Simulation summary

[r2SCAN+SOC] InZr3 (space group P63/mmc, #194): atomic volume = 22 A^3/atom; vs expt.: InZr3 (Pm-3m): volume = 22.18 Å³/atom (diffraction)
[r2SCAN+D4] BSi2As (space group I-42d, #122), at 1.5 GPa: atomic volume = 16 A^3/atom
[HSE] BaAl2GaSi (space group I4mm): atomic volume = 22 A^3/atom
[AM05] RuRb2O2Cl4 (space group I4/mmm, #139): atomic volume = 27 A^3/atom
[rVV10] cubic NO2 (space group Im-3): atomic volume = 13 A^3/atom; vs expt.: volume = 12.94 Å³/atom (100 K, diffraction)
[r2SCAN+D3(BJ)-ATM] copper aluminium disulphide (space group P63/mmc, #194): atomic volume = 18 A^3/atom; vs expt.: CuAlS2 (I-42d): volume = 18.57 Å³/atom (diffraction)
[GGA-PBEsol] In2Ir (space group I4/mcm, #140): atomic volume = 20 A^3/atom
[DFT-LDA] Na2BeGeSe2S2 (space group C2): atomic volume = 21 A^3/atom
[GFN1-xTB (tight binding)] ordered In0.25Ga0.75P0.75Sb0.25 (space group R3m, #160): atomic volume = 24 A^3/atom
[LAK] PdAuZn (space group I4mm): atomic volume = 16 A^3/atom
[r2SCAN+rVV10] Ba2Cu2Cd2S5 (space group C2/m), +2% uniaxial strain along [001]: atomic volume = 23 A^3/atom
[rVV10] AgSr2LiO4 (space group P4/mmm, #123), -3% uniaxial strain along [001]: atomic volume = 14 A^3/atom
[GGA-PBEsol] Al2In4P3Sb3 (space group P3m1, #156), +1.6% uniaxial strain along [11-20]: atomic volume = 28 A^3/atom
[HSE] RhZnF6 (space group R-3, #148): atomic volume = 13 A^3/atom
[GGA-PBEsol] CdRbP (space group P4/nmm, #129): atomic volume = 27 A^3/atom
[PET-OMAD-S (machine-learned potential)] AlZnLu (space group Imma, #74): atomic volume = 18 A^3/atom
[r²SCAN] Ga6N2P2BiSb (space group P1, #1): atomic volume = 19 A^3/atom
[PET-OMat-S (machine-learned potential)] PdPt2Rh (space group P4/mmm, #123): atomic volume = 15 A^3/atom
[HSE] L12 ZrRh3 (space group Pm-3m): atomic volume = 15 A^3/atom; vs expt.: volume = 15.14 Å³/atom (diffraction)
[WC] HfIn6 (space group Fm-3m): atomic volume = 24 A^3/atom
[HSE] AlFeCo2 (space group Fm-3m, #225), +0.75% uniaxial strain along [111]: atomic volume = 12 A^3/atom
[r²SCAN] Ga2ScN3 (space group Immm, #71): atomic volume = 10 A^3/atom
[r2SCAN+D3(BJ)-ATM] TiNb2 (space group I4/mmm): atomic volume = 17 A^3/atom
[rev-vdW-DF2] PbAu2BaTe4 (space group I222, #23): atomic volume = 35 A^3/atom
[GGA-PBEsol] Mg2CuInS4 (space group I-42m): atomic volume = 22 A^3/atom
[HSE] ordered Cs0.5Rb0.5CdAs (space group P-3m1, #164): atomic volume = 34 A^3/atom
[PET-MAD-S 1.6 (machine-learned potential)] Fr2Na6Te3Se (space group Fmm2): atomic volume = 38 A^3/atom
[GGA-PBEsol] ordered Mg0.8Hg0.2S0.2Te0.8 (space group R3m, #160): atomic volume = 31 A^3/atom
[TPSS] fluorite-type platinum dialuminide (space group Fm-3m, #225), -2.4% uniaxial strain along [111]: atomic volume = 17 A^3/atom; vs expt.: unstrained PtAl2 (Fm-3m): volume = 17.20 Å³/atom (diffraction)
[WC] ordered Hg0.25Zn0.75Te0.5S0.5 (space group Cm, #8): atomic volume = 25 A^3/atom
[LAK] InSc2N3 (space group P-3m1, #164): atomic volume = 12 A^3/atom
[GGA-PBEsol] RbLiPdF6 (space group P312): atomic volume = 16 A^3/atom